First-principles data

With r2SCAN+rVV10, we obtain for ScSb3Se6 (R-3m) (-0.5% biaxial strain in the (0001) plane) an atomic volume of 26 Å^3/atom.
With PET-OMat-S (machine-learned potential), we obtain for 2H delafossite YCuO2 (biaxially strained by -3% in the (0001) plane) an atomic volume of 15 Å^3/atom.
Calculations on Y4Ag4Se3STe4 (Pm) with PBEsol yield an atomic volume of 26 Å^3/atom.
Calculations on Sb2S2Se (R-3m) with r2SCAN+D4 yield an atomic volume of 25 Å^3/atom.
With r2SCAN, we obtain for HfMo6P4 (P-6m2) (at 6 GPa) an atomic volume of 14 Å^3/atom.
With MACE-MPA-0 (machine-learned potential), we obtain for Li2RhGa (F-43m) (biaxially strained by -1.2% in the (001) plane) an atomic volume of 13 Å^3/atom. Experiment gives unstrained Li2RhGa (F-43m) a volume of 13.72 Å³/atom (diffraction).
With PBEsol, we obtain for La3SnC2 (I4/mmm) an atomic volume of 24 Å^3/atom.
Calculations on Sr4In4AsP3 (Pm) with r2SCAN yield an atomic volume of 28 Å^3/atom.
With LDA, we obtain for RuSi2 (P4/mmm) an atomic volume of 14 Å^3/atom.
With PET-OMAD-S (machine-learned potential), we obtain for Cd2SbCl (R3m) an atomic volume of 32 Å^3/atom.
With r2SCAN, we obtain for Al2SnGeO7 (Cm) an atomic volume of 12 Å^3/atom.
Calculations on Pt5SnSb (P4/mmm) with SevenNet-l3i5 (machine-learned potential) yield an atomic volume of 18 Å^3/atom.